Simulation summary

formula  symmetry  case  functional  remark  ΔEf [eV per atom]  experiment
GaAl₅P₃As₃  P3m1  -  PET-OMAD-S (machine-learned potential)  -  -0.47  -
BaSrH₃NO₆  P6̄  -  PBE+D3  -  -1.70  -
Cr2Br5Cl  -  sheet  GGA-PBE  doubtful: it includes the strain energy of another functional's geometry  -0.96  -
AuCu₂AsSeS₃  Cm  -  PET-OMat-S (machine-learned potential)  -  -0.08  -
Sr₂HfZrO₆  C2/m  -  GGA-PBE  -  -3.36  -
WMoS₂Se₂  Pm  2D sheet, 1-layer slab  DFT-LDA  doubtful: it includes the strain energy of another functional's geometry  -0.82  -
WMoReS₆  Cm  2D sheet, 1-layer slab  optB88-vdW  doubtful: it includes the strain energy of another functional's geometry  -0.77  -
dolomite (CaMgC₂O₆)  -  -  GGA-PBEsol  -  -2.25  formation enthalpy -2324.5 kJ/mol (dolomite, 298 K)
NiCu₂  Fm3̄m  -  PET-OMat-S (machine-learned potential)  -  0.44  -
Co3Pt2Ni2  I4/mmm  -  GGA-PBE  -  -0.03  -
In₈N₂SbPAs₄  P1  -  GGA-PBEsol  -  0.02  -
In3Ga3As4PSb  Pm  -  PET-OMat-S (machine-learned potential)  -  -0.23  -
SnSi₃Ge₄  Amm2  -  PET-MAD-S 1.6 (machine-learned potential)  -  0.06  -
HfZrV2S8  P1  -  MACE-MPA-0 (machine-learned potential)  -  -0.99  -
Ni3Al4  C2/m  -  GGA-PBEsol  doubtful: it includes the strain energy of another functional's geometry  -0.41  -
GeSiCSn  P3m1  -  GGA-PBE  doubtful: it includes the strain energy of another functional's geometry  0.42  -
rhombohedral indium oxide  -  -  rSCAN  doubtful: it includes the strain energy of another functional's geometry  -1.86  formation enthalpy -925.92 kJ/mol (α, 298 K)
spinel zinc indate  Fd3̄m  -  r²SCAN  -  -1.75  -
hexagonal rhenium diboride  -  -  GGA-PBE  -  -0.43  -
Ga₂AlAsSb₂  I4̄m2  -  PBE+D3(BJ)  doubtful: it includes the strain energy of another functional's geometry  0.02  -
Mg₂Hg₃ZnTe₆  Cm  -  DFT-LDA  -  -0.40  -
In₂CS  R3m  -  r²SCAN  -  0.08  -
hexagonal ditantalum nitride  P3̄1m  -  PET-MAD-S 1.6 (machine-learned potential)  -  -1.05  formation enthalpy -270.7 kJ/mol (298.15 K, combustion bomb calorimetry)
EuAl₄  I4/mmm  -  r²SCAN  doubtful: it includes the strain energy of another functional's geometry  -0.33  -